Relaxed structures from a DFT study of Ba on Pb's site in PbS (Fm-3m)

They can include metastable forms and reference structures, such as a clean host or a free molecule. Learned potentials proposed many of the starting structures, and made any amorphous part.

A periodic cell (BaPb26S27), relaxed in r2SCAN+rVV10:
54
Lattice="8.9129 0 -8.9129 0 8.9129 -8.9129 8.9129 8.9129 0" pbc="T T T"
S 11.88 11.888 -14.864
S 8.885 8.903 -14.767
Pb 11.896 8.913 -14.838
Pb 14.849 11.885 -14.847
S 14.849 14.842 -14.846
Pb 8.919 2.993 -11.896
S 8.918 5.925 -11.887
S 5.941 8.917 -11.888
Pb 8.901 8.912 -11.866
S 11.914 8.913 -11.918
Pb 14.834 8.914 -11.899
S 8.914 11.906 -11.886
Pb 11.89 11.888 -11.894
S 14.854 11.891 -11.882
S 11.889 14.843 -11.895
Pb 14.845 14.851 -11.888
Pb 5.932 2.992 -8.907
Pb 11.893 2.991 -8.917
S 8.903 3.065 -8.921
S 5.942 5.929 -8.909
Pb 8.905 5.949 -8.919
S 11.884 5.92 -8.918
Pb 14.837 5.927 -8.912
S 3.059 8.909 -8.944
Pb 5.962 8.915 -8.922
S 8.909 8.913 -8.915
Pb 11.859 8.915 -8.905
S 14.764 8.923 -8.889
S 5.934 11.91 -8.911
Pb 8.913 11.875 -8.91
S 11.884 11.901 -8.925
S 8.918 14.76 -8.908
Pb 11.891 14.833 -8.923
Pb 11.877 5.935 -5.951
Pb 8.918 8.914 -5.969
Pb 5.921 0 -5.923
Pb 2.971 2.976 -5.943
S 5.929 2.985 -5.94
Pb 8.91 2.987 -5.93
S 2.966 5.935 -5.944
Pb 5.932 5.946 -5.942
S 8.907 5.918 -5.939
S 5.906 8.914 -5.912
S 11.883 8.91 -5.946
S 8.904 11.897 -5.946
Pb 8.906 14.835 -5.936
S 8.937 8.915 -3.064
S 2.975 2.983 -2.982
Pb 5.943 2.98 -2.971
Pb 2.973 5.94 -2.978
S 5.948 5.938 -2.971
Pb 8.913 5.922 -2.989
Pb 11.898 8.913 -2.989
Ba 8.911 8.913 -0.001

A periodic cell (BaPb26S27, charge +2), relaxed in r2SCAN+rVV10 with forces of up to 0.12 eV/Å left:
54
Lattice="8.9129 0 -8.9129 0 8.9129 -8.9129 8.9129 8.9129 0" pbc="T T T"
Pb 11.981 11.962 -17.795
S 8.184 8.915 -15.6
Pb 11.865 8.912 -14.805
S 11.835 11.892 -14.838
Pb 14.779 11.951 -14.787
S 14.788 14.844 -14.789
Pb 9.006 8.914 -11.954
Pb 17.794 11.97 -11.985
S 8.89 5.937 -11.914
S 11.881 8.913 -11.885
Pb 14.796 8.913 -11.871
S 8.893 11.9 -11.914
Pb 11.871 11.922 -11.881
S 11.857 14.89 -11.859
Pb 5.933 5.89 -11.819
Pb 5.936 11.936 -11.819
S 14.837 11.888 -11.834
S 5.901 8.909 -11.602
S 9.267 8.913 -9.272
Pb 8.959 5.891 -8.973
Pb 11.948 8.912 -9.014
Pb 8.961 11.936 -8.972
S 8.931 3.061 -8.933
Pb 3.066 5.858 -8.882
S 5.966 5.869 -8.861
S 11.908 5.925 -8.896
S 11.909 11.891 -8.893
S 5.963 11.962 -8.859
S 8.934 14.766 -8.93
Pb 6.023 3.011 -8.839
S 3.395 8.905 -8.777
Pb 6.087 8.916 -8.796
Pb 6.013 14.815 -8.846
S 15.598 8.912 -8.186
Pb 8.785 8.911 -6.092
Pb 8.84 3.011 -6.018
S 8.857 5.865 -5.968
S 8.86 11.957 -5.972
Pb 8.836 14.818 -6.027
Pb 2.904 3.03 -5.935
S 5.877 2.984 -5.874
S 2.918 5.942 -5.927
Pb 5.863 5.875 -5.876
Pb 11.815 5.885 -5.939
S 11.593 8.918 -5.902
S 5.659 8.913 -5.664
Pb 14.493 8.913 -5.585
S 8.775 8.922 -3.401
Pb 8.877 5.862 -3.073
Pb 2.959 5.904 -2.969
Pb 11.943 8.914 -3.034
S 2.948 2.936 -2.945
S 5.922 5.932 -2.925
Ba 9.408 8.913 -0.501

A periodic cell (BaPb63S64), relaxed in r2SCAN+rVV10:
128
Lattice="-11.8838 0 11.8838 0 11.8838 11.8838 -11.8838 11.8838 0" pbc="T T T"
Pb -2.992 2.989 0.002
Pb -5.943 5.942 0.001
Pb -8.894 8.895 -0.001
Pb -2.99 0 2.989
Pb -5.946 2.972 2.972
S -2.975 2.974 2.975
Pb -0.004 2.99 2.992
Pb -8.914 5.941 2.972
S -5.945 5.941 2.973
Pb -2.974 5.944 2.973
Pb -11.886 8.894 2.992
S -8.914 8.912 2.972
Pb -5.943 8.912 2.971
Pb -8.896 11.882 2.988
S -11.886 11.885 3.058
Pb -5.944 0 5.943
S -5.943 2.972 5.942
Pb -2.973 2.972 5.946
Pb -11.885 5.942 5.942
S -8.913 5.941 5.941
Pb -5.943 5.942 5.942
S -2.973 5.941 5.944
Pb -0.001 5.942 5.942
Pb -14.857 8.911 5.945
S -11.885 8.904 5.946
Pb -8.915 8.912 5.943
S -5.944 8.912 5.942
Pb -2.972 8.912 5.941
S -14.865 11.884 5.948
S -8.906 11.884 5.937
Pb -5.943 11.884 5.942
S -11.885 14.862 5.945
Pb -8.914 14.855 5.945
Pb -11.886 11.883 5.953
Pb -8.898 -0.001 8.896
S -8.912 2.973 8.911
Pb -5.94 2.971 8.913
Pb -14.856 5.942 8.913
S -11.884 5.943 8.907
Pb -8.913 5.944 8.912
S -5.942 5.941 8.913
Pb -2.973 5.94 8.913
Pb -17.825 8.912 8.913
S -14.856 8.911 8.914
Pb -11.884 8.916 8.916
S -8.914 8.913 8.912
Pb -5.945 8.912 8.913
S -2.972 8.914 8.914
S -17.822 11.884 8.906
Pb -14.855 11.883 8.916
S -11.882 11.884 8.929
Pb -8.916 11.884 8.916
S -5.937 11.884 8.906
Pb -2.989 11.884 8.895
S -14.855 14.855 8.915
Pb -11.883 14.851 8.918
S -8.913 14.854 8.913
Pb -5.943 14.855 8.914
S -11.884 17.825 8.908
Pb -8.912 17.823 8.912
Pb -8.893 2.989 11.882
S -11.884 3.059 11.885
S -14.863 5.944 11.886
S -8.908 5.943 11.883
Pb -5.943 5.941 11.884
Pb -11.885 5.954 11.884
S -17.824 8.904 11.884
Pb -14.853 8.917 11.885
S -11.885 8.926 11.885
Pb -8.918 8.916 11.883
S -5.945 8.905 11.884
Pb -2.992 8.893 11.887
S -20.71 11.884 11.882
Pb -17.818 11.883 11.883
S -14.841 11.885 11.887
Pb -11.885 11.884 11.885
S -8.93 11.883 11.882
Pb -5.954 11.884 11.886
S -3.06 11.882 11.886
Ba 0 11.882 11.882
S -11.885 14.841 11.884
S -17.824 14.862 11.885
Pb -14.852 14.851 11.886
Pb -8.918 14.851 11.884
S -5.947 14.863 11.884
S -14.862 17.824 11.886
Pb -11.885 17.813 11.885
S -8.908 17.824 11.883
S -11.886 20.708 11.883
S -11.888 11.883 14.841
S -11.887 5.943 14.862
Pb -8.914 5.944 14.856
S -14.858 8.913 14.856
Pb -11.887 8.916 14.852
S -8.916 8.912 14.854
Pb -5.947 8.911 14.856
S -17.832 11.884 14.863
Pb -14.854 11.883 14.853
Pb -8.916 11.884 14.854
S -5.949 11.883 14.864
S -20.799 14.853 14.855
Pb -17.825 14.855 14.855
S -14.857 14.854 14.857
Pb -11.886 14.851 14.852
S -8.914 14.855 14.855
S -17.829 17.826 14.856
Pb -14.858 17.823 14.857
S -11.887 17.823 14.862
S -14.86 20.794 14.858
S -11.886 8.904 17.824
Pb -8.914 8.912 17.823
S -14.864 11.883 17.831
Pb -11.884 11.884 17.817
S -8.907 11.883 17.821
S -17.826 14.855 17.827
Pb -14.855 14.855 17.827
S -11.885 14.863 17.823
Pb -8.914 14.855 17.823
S -20.797 17.826 17.825
Pb -17.827 17.825 17.826
S -14.858 17.826 17.828
S -17.827 20.794 17.827
S -11.883 11.882 20.71
Pb -11.883 8.895 20.777
S -14.857 14.854 20.797
Pb -11.885 14.872 20.777
S -17.825 17.826 20.796
S -20.796 20.793 20.794

A periodic cell (BaPb26S27), relaxed in HSE06:
54
Lattice="8.9129 0 -8.9129 0 8.9129 -8.9129 8.9129 8.9129 0" pbc="T T T"
S 11.88 11.888 -14.864
S 8.885 8.903 -14.767
Pb 11.896 8.913 -14.838
Pb 14.849 11.885 -14.847
S 14.849 14.842 -14.846
Pb 8.919 2.993 -11.896
S 8.918 5.925 -11.887
S 5.941 8.917 -11.888
Pb 8.901 8.912 -11.866
S 11.914 8.913 -11.918
Pb 14.834 8.914 -11.899
S 8.914 11.906 -11.886
Pb 11.89 11.888 -11.894
S 14.854 11.891 -11.882
S 11.889 14.843 -11.895
Pb 14.845 14.851 -11.888
Pb 5.932 2.992 -8.907
Pb 11.893 2.991 -8.917
S 8.903 3.065 -8.921
S 5.942 5.929 -8.909
Pb 8.905 5.949 -8.919
S 11.884 5.92 -8.918
Pb 14.837 5.927 -8.912
S 3.059 8.909 -8.944
Pb 5.962 8.915 -8.922
S 8.909 8.913 -8.915
Pb 11.859 8.915 -8.905
S 14.764 8.923 -8.889
S 5.934 11.91 -8.911
Pb 8.913 11.875 -8.91
S 11.884 11.901 -8.925
S 8.918 14.76 -8.908
Pb 11.891 14.833 -8.923
Pb 11.877 5.935 -5.951
Pb 8.918 8.914 -5.969
Pb 5.921 0 -5.923
Pb 2.971 2.976 -5.943
S 5.929 2.985 -5.94
Pb 8.91 2.987 -5.93
S 2.966 5.935 -5.944
Pb 5.932 5.946 -5.942
S 8.907 5.918 -5.939
S 5.906 8.914 -5.912
S 11.883 8.91 -5.946
S 8.904 11.897 -5.946
Pb 8.906 14.835 -5.936
S 8.937 8.915 -3.064
S 2.975 2.983 -2.982
Pb 5.943 2.98 -2.971
Pb 2.973 5.94 -2.978
S 5.948 5.938 -2.971
Pb 8.913 5.922 -2.989
Pb 11.898 8.913 -2.989
Ba 8.911 8.913 -0.001

A periodic cell (BaPb26S27, charge +2), relaxed in HSE06:
54
Lattice="8.9129 0 -8.9129 0 8.9129 -8.9129 8.9129 8.9129 0" pbc="T T T"
Pb 11.981 11.974 -17.8
S 8.189 8.915 -15.615
Pb 11.895 8.911 -14.816
S 11.848 11.9 -14.833
Pb 14.786 11.958 -14.787
S 14.79 14.839 -14.794
Pb 17.794 11.977 -11.989
S 8.89 5.933 -11.898
Pb 9.017 8.912 -11.919
S 11.856 8.913 -11.862
Pb 14.811 8.915 -11.901
S 8.892 11.903 -11.9
Pb 11.872 11.935 -11.876
S 11.857 14.874 -11.861
S 14.831 11.893 -11.845
Pb 14.841 14.799 -11.826
S 5.844 8.908 -11.632
S 9.233 8.913 -9.236
Pb 8.965 5.889 -8.975
Pb 11.915 8.914 -9.021
Pb 8.968 11.938 -8.972
S 8.92 3.067 -8.925
Pb 3.068 5.846 -8.888
S 5.956 5.863 -8.866
S 11.898 5.924 -8.894
S 11.896 11.893 -8.891
S 5.952 11.967 -8.865
S 8.924 14.76 -8.92
Pb 6.026 3.017 -8.845
S 3.387 8.903 -8.75
Pb 6.071 8.915 -8.834
Pb 6.017 14.808 -8.85
S 15.611 8.912 -8.195
Pb 8.825 8.912 -6.071
Pb 8.841 3.019 -6.024
S 8.866 5.86 -5.956
S 8.867 11.963 -5.961
Pb 8.837 14.809 -6.033
Pb 2.906 3.027 -5.934
S 5.878 2.988 -5.88
S 2.931 5.933 -5.921
Pb 5.869 5.868 -5.878
Pb 11.82 5.887 -5.936
S 11.624 8.918 -5.848
S 5.692 8.914 -5.699
Pb 14.506 8.913 -5.6
S 8.745 8.924 -3.387
Pb 8.88 5.856 -3.077
Pb 2.959 5.891 -2.965
Pb 11.937 8.913 -3.031
S 2.946 2.953 -2.948
Pb 5.93 3.027 -2.914
S 5.918 5.926 -2.936
Ba 9.415 8.913 -0.515

A periodic cell (BaPb26S27), relaxed in DD-RSH-CAM:
54
Lattice="8.9129 0 -8.9129 0 8.9129 -8.9129 8.9129 8.9129 0" pbc="T T T"
S 11.88 11.888 -14.864
S 8.885 8.903 -14.767
Pb 11.896 8.913 -14.838
Pb 14.849 11.885 -14.847
S 14.849 14.842 -14.846
Pb 8.919 2.993 -11.896
S 8.918 5.925 -11.887
S 5.941 8.917 -11.888
Pb 8.901 8.912 -11.866
S 11.914 8.913 -11.918
Pb 14.834 8.914 -11.899
S 8.914 11.906 -11.886
Pb 11.89 11.888 -11.894
S 14.854 11.891 -11.882
S 11.889 14.843 -11.895
Pb 14.845 14.851 -11.888
Pb 5.932 2.992 -8.907
Pb 11.893 2.991 -8.917
S 8.903 3.065 -8.921
S 5.942 5.929 -8.909
Pb 8.905 5.949 -8.919
S 11.884 5.92 -8.918
Pb 14.837 5.927 -8.912
S 3.059 8.909 -8.944
Pb 5.962 8.915 -8.922
S 8.909 8.913 -8.915
Pb 11.859 8.915 -8.905
S 14.764 8.923 -8.889
S 5.934 11.91 -8.911
Pb 8.913 11.875 -8.91
S 11.884 11.901 -8.925
S 8.918 14.76 -8.908
Pb 11.891 14.833 -8.923
Pb 11.877 5.935 -5.951
Pb 8.918 8.914 -5.969
Pb 5.921 0 -5.923
Pb 2.971 2.976 -5.943
S 5.929 2.985 -5.94
Pb 8.91 2.987 -5.93
S 2.966 5.935 -5.944
Pb 5.932 5.946 -5.942
S 8.907 5.918 -5.939
S 5.906 8.914 -5.912
S 11.883 8.91 -5.946
S 8.904 11.897 -5.946
Pb 8.906 14.835 -5.936
S 8.937 8.915 -3.064
S 2.975 2.983 -2.982
Pb 5.943 2.98 -2.971
Pb 2.973 5.94 -2.978
S 5.948 5.938 -2.971
Pb 8.913 5.922 -2.989
Pb 11.898 8.913 -2.989
Ba 8.911 8.913 -0.001

A periodic cell (BaPb26S27, charge +2), relaxed in DD-RSH-CAM:
54
Lattice="8.9129 0 -8.9129 0 8.9129 -8.9129 8.9129 8.9129 0" pbc="T T T"
Pb 11.98 11.971 -17.797
S 8.193 8.915 -15.62
Pb 11.888 8.911 -14.813
S 11.848 11.899 -14.832
Pb 14.787 11.958 -14.788
S 14.791 14.842 -14.795
Pb 17.792 11.976 -11.987
S 8.889 5.935 -11.899
Pb 9.015 8.913 -11.927
S 11.859 8.913 -11.865
Pb 14.808 8.915 -11.894
S 8.892 11.903 -11.9
Pb 11.871 11.935 -11.876
S 11.856 14.877 -11.86
S 14.831 11.891 -11.844
Pb 14.841 14.801 -11.825
S 5.848 8.908 -11.629
S 9.236 8.913 -9.239
Pb 8.962 5.888 -8.973
Pb 11.923 8.913 -9.02
Pb 8.965 11.939 -8.97
S 8.921 3.064 -8.925
Pb 3.066 5.848 -8.885
S 5.958 5.864 -8.867
S 11.897 5.925 -8.893
S 11.897 11.892 -8.89
S 5.954 11.967 -8.865
S 8.925 14.763 -8.921
Pb 6.027 3.011 -8.843
Pb 6.074 8.915 -8.824
Pb 6.016 14.814 -8.849
S 3.391 8.903 -8.749
S 15.616 8.912 -8.198
Pb 8.813 8.911 -6.074
Pb 8.841 3.012 -6.023
S 8.866 5.861 -5.958
S 8.869 11.962 -5.963
Pb 8.836 14.816 -6.033
Pb 2.906 3.027 -5.934
S 5.88 2.985 -5.88
S 2.93 5.936 -5.921
Pb 5.87 5.869 -5.88
Pb 11.82 5.888 -5.937
S 11.62 8.919 -5.853
S 5.689 8.914 -5.697
Pb 14.508 8.913 -5.603
S 8.744 8.924 -3.391
Pb 8.878 5.858 -3.075
Pb 2.958 5.891 -2.965
Pb 11.939 8.913 -3.032
S 2.945 2.949 -2.946
Pb 5.931 3.025 -2.913
S 5.917 5.928 -2.936
Ba 9.419 8.913 -0.518
